DFT results

cubic barium zirconate (space group Pm-3m, No. 221)
functional: LAK
theoretical E_gap: 3.89 eV
experimental value: band gap 5.0 eV (perovskite, powder, optical spectroscopy)